Computed values

[HSE06 hybrid DFT] Hg₂Zn₃Se₄Te in R3m, at 2 GPa: volumetric change = -3.388 %
[r2SCAN meta-GGA] BaAgCrTe₃ in P2₁/m, no spin: mean atomic volume = 28.0 Å³ per atom
[r2SCAN meta-GGA] Ru₆Al₅Sn in Cmmm: lattice constant a = 4.275 Å, lattice parameter b = 12.82 Å, c = 6.048 Å, D_calc = 8.615 g/cm3, mean NN distance = 2.584 Å
[DFT (PBEsol)] NbMoSi2C4 in P3m1: enthalpy of formation = 0.23 eV atom⁻¹
[r2SCAN+rVV10] manganese disulfide in P3̄m1: highest spin moment of any atom = 3.164 μ_B; vs expt.: MnS2 (Pa-3): ordered moment = 5 μB (for Mn, 4.2 K)
[DFT (PBEsol)] Li2AgAsSeS3 in Cm, -2.4% biaxial strain in the (100) plane: calculated energy band gap = 1.13 eV
[PBEsol0] C₁₈H₁₆N₂O₄ in P1̄, -1% biaxial strain in the (100) plane: calculated energy band gap = 4.21 eV
[SCAN] HfNi7 in P-6m2: electronic density of states near the Fermi level (within about 0.2 eV) = 1.096 states/eV per atom, DOS spin polarization near EF = -68.76 %, highest spin moment of any atom = 0.767 μ_B
[r2SCAN meta-GGA] Cd5Pb3S7Te in Cm: enthalpy of formation = -0.62 eV atom⁻¹
[r2SCAN meta-GGA] CsCl-type NiTi, at 4 GPa: mean atomic volume = 13.1 Å³ per atom; vs expt.: NiTi (P21/m) at ambient pressure: volume = 13.69 Å³/atom (diffraction)
[DFT (PBEsol)] ZnY₂SiN₄ in I4̄2m, on the lattice of ZnY2GeN4: bulk modulus = 109 GPa
[DFT (PBEsol)] TiTa₃Co₈ in P3m1: D_calc = 12.19 g/cm3, mean NN distance = 2.456 Å, lattice constant a = 4.683 Å, c = 7.621 Å, Ta-site bond length averaged over the 16 nearest neighbours = 2.774 Å
[SCAN+rVV10] AgScInAl in Pmmm, +1.5% uniaxial strain along [010], other dimensions held: calculated energy band gap = 0.00 eV
[HSE06 hybrid DFT] Cr₂NiSn₃ in Cmmm (remark: doubtful): mean atomic volume = 20.3 Å³ per atom
[HSEsol] PbSn₂HgSe₄ in Imma, Imma order with 46% unlike pairs: calculated energy band gap = 0.00 eV
[HISS] TaV₇ in I4/mmm, at 12 GPa: mean atomic volume = 12.9 Å³ per atom
[r2SCAN meta-GGA] Mn₄AlC₂As in P6̄m2, spins ferromagnetic: electronic density of states near the Fermi level (within about 0.2 eV) = 0.425 states/eV per atom, DOS spin polarization near EF = -23.28 %, highest spin moment of any atom = 2.380 μ_B
[HSE06+D3] C₆H₂Cl₂O₄ in P2₁/c: min. C–1NN distance = 1.225 Å, maximum first-shell C–neighbour separation r_max = 1.504 Å
[WC] Ti₃W₃Al₂C₄ in P3m1, -1.6% uniaxial strain along [0001]: electronic density of states near the Fermi level (within about 0.4 eV) = 0.381 states/eV per atom
[DFT (PBEsol)] PuSn3 in Pm-3m (remark: not the ground state): D_calc = 10.29 g/cm3, mean NN distance = 3.248 Å, lattice constant a = 4.593 Å, Sn-site bond length averaged over the 12 nearest neighbours = 3.248 Å; vs expt.: density = 9.96 g/cm³ (AuCu3 type, X-ray density), a = 4.63 Å
[r2SCAN+D3(BJ)] InAl₅P₂As₄ in P3m1, -1% biaxial strain in the (0001) plane: photon energy at which the absorption coefficient reaches 10 μm⁻¹ = 3.048 eV, optical reflectance for 589 nm light = 28.04 %, refractive index at a wavelength of 589 nm = 3.249, k (589 nm) = 0.077, refractive index at a wavelength of 193 nm = 1.539, k (193 nm) = 2.834
[r2SCAN meta-GGA] Ag₄Cu₃Al in I4/mmm: mean atomic volume = 14.8 Å³ per atom
[SevenNet-l3i5 (machine-learned potential)] TaAgCu₄ in F4̄3m: longitudinal wave velocity of the polycrystalline aggregate = 4.429 km/s, shear sound speed (polycrystalline) = 1.933 km/s, Debye temperature ΘD from the average sound velocity = 272.2 K
[MACE-MPA-0 (machine-learned potential)] Mg₂Sc₆O in Fm3̄m: Hill-averaged shear modulus GH = 31.41 GPa, Young's modulus E in the Hill approximation = 82.13 GPa, elastic stiffness constant C11 = 86.48 GPa, elastic stiffness constant C12 = 63.25 GPa, elastic stiffness constant C44 = 59.53 GPa, Poisson's ratio (Hill) = 0.307